- In5AlP4Sb2 [Cm]: HSE calculated band gap 0.45 eV
- carbon bisulfide [Cmce]: GW (G0W0 from r2SCAN) calculated band gap 6.23 eV
- Ta4Ru2NiAl9 [P4mm]: HSE calculated band gap 0.00 eV
- CaMgYTaO6 [F-43m]: HSE calculated band gap 4.75 eV
- CoNi3GeSi3 [R3], -3% biaxial strain in the (0001) plane: HSE calculated band gap 0.00 eV
- Fr2CuCl5 [P4/mmm], biaxially strained by +0.75% in the (001) plane: r²SCAN calculated band gap 0.00 eV
- CuAgGa2Se4 [C2]: r2SCAN0 calculated band gap 2.17 eV
- PuCoC2 [Amm2]: r²SCAN calculated band gap 0.00 eV
- LaMgAl4 [F-43m]: OFR2 calculated band gap 0.00 eV
- LaY3Zn3Ga [R3m], R3m ordered phase, 50% dissimilar pairs: HSE calculated band gap 0.00 eV
- Pt3Si [Pm-3m]: SCAN calculated band gap 0.00 eV
- Ga2Se2Te [I41md], biaxially strained by -0.75% in the (001) plane: PBEsol+D3 (remark: doubtful: the result may owe much to the strain of another method's geometry) calculated band gap 1.67 eV
- HfCuSn [P63/mmc]: r2SCAN+rVV10 calculated band gap 0.00 eV
- K2MgCoH6 [P-3m1]: vdW-DF3-opt1 calculated band gap 0.00 eV
- In5GaAs2Sb4 [Pm], uniaxial strain ∥ [010]: +0.5%: HSE calculated band gap 0.00 eV
- C8H6N2O2S4 [P-1], at 6 GPa: rVV10 calculated band gap 0.57 eV
- potassium tribromide [R-3m]: DFT-LDA calculated band gap 1.89 eV
- ordered SrNiSn0.5Si1.5 [Cm], uniaxially strained by +1.5% along [100], zero transverse strain: HSE calculated band gap 0.00 eV
- Pd3Ni3Ag2AuIn6 [R3]: HSE calculated band gap 0.00 eV
- xenon [P63/mmc], at 4 GPa: LDA (VWN) calculated band gap 6.01 eV; vs experimental value: Xe (Fm-3m) at ambient pressure: band gap = 9.3 eV (exciton series limit in absorption and reflection)
- AgCdAlTe3 [Cm], biaxially strained by +0.8% in the (001) plane: MS0 calculated band gap 0.76 eV
- Hf3WCo2Ge3 [Amm2]: HSE calculated band gap 0.00 eV
- NiRh7Pd2 [C2], biaxially strained by -0.8% in the (001) plane: HSE calculated band gap 0.00 eV
- HfZrO4 [P4/nmm]: HSE calculated band gap 5.12 eV